Simulation summary

monoclinic ZrTiCrMn2Ni in #8 | r2SCAN meta-GGA | formation energy: -0.2 eV atom⁻¹
cubic Pb4Ni4O13 in #216 | r2SCAN meta-GGA | crystal density: 8.90 g/cm3 | cohesive energy: 4.12 eV atom⁻¹ | DOS(EF): 0.557 per eV per atom
trigonal TaVSbTe6 in #143 | r²SCAN+rVV10 | volume: 29 Å^3/atom
orthorhombic ZrSnS3 in #62, no spin | r²SCAN+rVV10 | volume: 25 Å^3/atom; vs measured: ZrSnS3 (Pnma): volume = 23.63 Å³/atom (295 K, diffraction)
rhombohedral ScTh2PN2S in #160 | HSE06 hybrid DFT | calculated minimum direct energy gap: 2.30 eV
PtGeO3 in Pmma | r2SCAN meta-GGA | formation energy: -1.1 eV atom⁻¹
orthorhombic SrV2O5 in #19 | a test of r²SCAN+U's magnetic order (no splitting calculated) (remark: not an altermagnet) | mean AM spin splitting at the HSE06 level: 0.000 eV
orthorhombic CaMn5Al7 in #44 | r2SCAN meta-GGA | volume: 16 Å^3/atom
monoclinic MgZr2SnO6 in #7 | r²SCAN+rVV10 | magnetic moment per atom: 0.0 μB/atom
Mn3SnC in Pm-3m | r2SCAN meta-GGA | crystal density: 7.17 g/cm3 | energy above the convex hull of competing phases: -27 meV per atom | cohesive energy: 4.21 eV atom⁻¹ | DOS(EF): 0.77 per eV per atom
rhombohedral InGaBiSb in #160 | r²SCAN+rVV10 | formation energy: -0.1 eV atom⁻¹
tetragonal K2BaMnFe2O6 in #122 | r²SCAN+U | maximum on-site magnetic moment: 3.91 μ_B | saturation magnetic polarisation Js: 0.00 T | FM stabilisation energy against the most favourable competing order: -217 meV per magnetic atom